compound & symmetry & system & measured & method & remark & result \\
\hline
Br2 Ge1 Lu2 & P-3m1, no. 164 & - & - & HSE06+D3(BJ) & - & calculated direct gap Eg,dir 1.072 eV \\
HSbS2 & C2/m & - & - & SCAN+rVV10 & - & calculated direct gap Eg,dir 1.718 eV \\
F6 Hg1 Rb2 Zn1 & Fm-3m, no. 225 & - & - & DFT (PBEsol) & doubtful & calculated direct gap Eg,dir 1.507 eV \\
Ga2 In1 N5 Sc2 & I4mm, no. 107 & - & - & DFT (PBEsol) & - & calculated direct gap Eg,dir 0.386 eV \\
ZnTe & P42/mnm & +4.5% shear strain between [110] and [001] & unstrained ZnTe (F-43m): band gap 2.26 eV (bulk) & hybrid DFT (HSE06) & - & calculated direct gap Eg,dir 2.179 eV; optical transition energy (median) 5.356 eV; strain energy 3.605 meV/atom; shearing stress (τ) 0.841 GPa \\
As3 B4 Ga1 P1 Sb1 & P1, no. 1 & -2% isotropic strain within the (100) plane & - & hybrid DFT (HSE06) & - & calculated direct gap Eg,dir 2.083 eV \\
coesite (silicon(IV) oxide) & C2/c, no. 15 & -2% isotropic strain within the (100) plane & unstrained SiO2 (P42/mnm): optical gap 8.75 eV (single crystal, 290 K, optical absorption threshold) & hybrid DFT (HSE06) & - & calculated direct gap Eg,dir 8.059 eV; optical transition energy (median) 15.65 eV \\
Pb7SnS8 & Fm-3m & - & - & GW (G₀W₀@r2SCAN) & - & calculated direct gap Eg,dir 0.189 eV \\
monoclinic zirconium(IV) oxide & - & applied [010]–[100] shear of +4.5% & unstrained ZrO2 (monoclinic, P21/c): smallest direct gap 5.3 eV (electron energy loss spectroscopy) & GW (G₀W₀@r2SCAN) & - & calculated direct gap Eg,dir 5.359 eV \\
As1 Se2 & C2/m, no. 12 & at 4 GPa & - & ωB97X & - & calculated direct gap Eg,dir 5.267 eV \\
Ag3 As1 K3 Sb1 & R3m, no. 160 & at 4.5 GPa & - & HISS & - & calculated direct gap Eg,dir 1.639 eV; optical transition energy (median) 3.696 eV \\
C1 O8 Si3 & C2, no. 5 & - & - & PBEsol+D3(BJ) & - & calculated direct gap Eg,dir 6.163 eV \\
Au1 Li3 S2 & R32, no. 155 & - & - & SG4 & - & calculated direct gap Eg,dir 3.034 eV \\
C10H6Te2 & P-1, no. 2 & -3.6% biaxial strain parallel to (001), zero out-of-plane strain & - & M06-HF & - & calculated direct gap Eg,dir 7.886 eV \\
Hg1 Pb3 S5 Zn1 & R3m, no. 160 & - & - & GW (G₀W₀@r2SCAN) & - & calculated direct gap Eg,dir 1.551 eV \\
Bi1 Rb1 S1 Te1 & R3m, no. 160 & - & - & WC & - & calculated direct gap Eg,dir 1.357 eV \\